LiSbS3 [#161] by PET-MAD-S 1.6 (machine-learned potential) -> elastic stiffness constant C44 29.71 GPa, isotropic Poisson ratio (VRH) 0.273, longitudinal wave velocity of the polycrystalline aggregate 4.841 km s⁻¹, speed of sound (shear waves, polycrystal) 2.706 km s⁻¹, Debye temperature from elastic constants 329.7 K
ordered In0.25Ga0.75N [#6], +2% uniaxial strain along [010], other dimensions held by PBE -> theoretical minimum vertical band gap 0.801 eV; vs measured: In0.25Ga0.75N (alloy, wurtzite, P63mc): band gap 2.71 eV (film, spectroscopic ellipsometry)
TaN [P-6m2], on the lattice of WN by PW91 -> theoretical energy gap 0.00 eV; vs measured: unstrained TaN (ε, hexagonal B35): band gap 0 eV (a metal, no gap)
ReTaSe3Te [#156], at 6 GPa by PBE (remark: doubtful) -> max. atomic spin moment m_s 0.002 Bohr magnetons
AlCuCo [#47] by PBEsol -> atomic volume 14.1 Å³ per atom
titanium nitride fluoride [#216], on the lattice of HfNF by HSE06 -> theoretical energy gap 2.76 eV
Ag2SiO3 [Cmcm] by r²SCAN+rVV10 (remark: doubtful: it relaxed to a cell whose proportions differ from the given one's by over 8%; without LO-TO splitting) -> maximum zone-center phonon frequency (no LO-TO splitting) 1086 cm⁻¹
yttrium tantalate [#115] by PBEsol -> lowest zone-centre optic mode frequency (negative when imaginary) -163.2 cm⁻¹, direction-averaged optical dielectric constant 5.922